DFT results

Within DFT-r2SCAN, Ir2 Mo1 Ti3 in Cmmm, orthorhombic is found to have a V/N of 15.0 Å3/atom.

Within MACE-MPA-0 (machine-learned potential), SnHgS2 in R-3m is found to have a bulk modulus of 19 GPa.

Within DFT-PBEsol, Zr2GeSnO8 in I-4 is found to have a formation energy of -2.61 eV per atom.

Within DFT-PBEsol, Au1 O2 Sc1 in R-3m, rhombohedral (remark: doubtful: two programs disagree under PBEsol) is found to have an average electron effective mass of 0.36 m_0.

Si2Ge3C in Imm2 was studied in optB88-vdW (remark: doubtful: it includes the strain energy of another functional's geometry), where its ΔH_mix relative to Si5C (Imm2) and Ge5C (Imm2) equals 75.36 meV per atom.

Within HSE12, Bi1 Na3 O9 Ta2 in P-3m1, trigonal is found to have a computed bandgap energy of 4.06 eV.

Within DFT-PBEsol, Ag8 Cu1 in I4/mmm, tetragonal (remark: doubtful) is found to have a mean density of states in a window of roughly ±0.2 eV centred on EF of 0.250 states/eV per atom.

Al2 N2 Ta1 Ti3 in P3m1, trigonal was studied in DFT-r2SCAN, where its mean density of states in a window of roughly ±0.2 eV centred on EF equals 0.416 states/eV per atom.

Ac1 Na2 S3 Te1 Y1 in Pm, monoclinic was studied in DFT-PBEsol, where its transverse sound velocity vt of the polycrystalline aggregate equals 2.151 km s⁻¹ and its Debye temperature ΘD from the average sound velocity equals 239.3 K.

S4 Sn1 Zn3 in I-42m, tetragonal was studied in DFT-HSE06, where its density equals 4.010 g cm⁻³, its average nearest-neighbor distance ⟨dNN⟩ equals 2.416 Å, its lattice constant a equals 5.734 Å, its c equals 11.16 Å and its avg. NN distance at the S site (3 neighbors) equals 2.378 Å.

InGaPAs in Pmm2 (-1.2% uniaxial strain along [001]) was studied in DFT (LDA), where its V/N equals 23.4 Å3/atom.

Within SevenNet-0 (machine-learned potential), PtGaSi in P4/nmm (remark: doubtful: it relaxed to a cell whose proportions differ from the given one's by over 8%) is found to have a formation energy of -0.59 eV per atom.

Within PET-OMat-S (machine-learned potential), Ir2 Ta1 V1 in I-4m2, tetragonal (remark: without LO-TO splitting) is found to have a highest-frequency Γ mode without LO–TO splitting of 237 cm⁻¹.

Br1 Cs1 O6 Ti1 in P312, trigonal was studied in MACE-MPA-0 (machine-learned potential), where its VRH shear modulus G equals 7.64 GPa, its Young's modulus (Voigt–Reuss–Hill average) equals 21.38 GPa, its stiffness matrix element C11 equals 102.2 GPa, its stiffness matrix element C12 equals 69.64 GPa, its stiffness matrix element C13 equals 7.80 GPa and its stiffness matrix element C33 equals 30.19 GPa.

wolframite-type GaTaO4 in P2/c (+2.4% biaxial strain in the (001) plane) was studied in DFT-HSE06, where its computed bandgap energy equals 5.15 eV. In the lab, unstrained GaTaO4 (P2/c) shows a band gap of 4.61 eV (powder, diffuse reflectance).

Within MACE-MPA-0 (machine-learned potential), Mg3Zn2Se5 in C2/m is found to have a lowest ω_opt(Γ) (< 0 if imaginary) of 32.20 cm⁻¹.